| Formula | Space group | System | Functional | Remark | Highest optical phonon frequency at Γ [cm^-1] | observed |
|---|---|---|---|---|---|---|
| wurtzite CdSe | P63mc | - | optB88-vdW | without LO-TO splitting | 181 | - |
| Li2SnN2 | P-3m1 | +2.25% shear strain between [0001] and [1-100] | r2SCAN+rVV10 | without LO-TO splitting | 598 | - |
| SnSi5C6 | P3m1 | - | PET-OMat-S (machine-learned potential) | without LO-TO splitting | 913 | - |
| lanthanum oxide | No. 191 | starting from the P6̄2m structure | GGA-PBE | without LO-TO splitting | 554 | La2O3 (P-3m1): highest zone-centre phonon 408 cm⁻¹ (single crystal, Raman spectroscopy) |
| Ag₄TeO₅ | No. 2 | - | SevenNet-0 (machine-learned potential) | without LO-TO splitting | 556 | - |
| purple plague (AuAl₂) | - | uniaxial [111] strain of +1%, laterally clamped | r²SCAN | without LO-TO splitting | 259 | - |
| Sc₃InAl₂N₆ | No. 156 | external pressure of 4 GPa | PET-OMAD-S (machine-learned potential) | without LO-TO splitting | 701 | - |
| Sc₅AlN₆ | No. 157 | in the unit cell of Ga₅AlN₆ | GGA-PBE | without LO-TO splitting | 798 | - |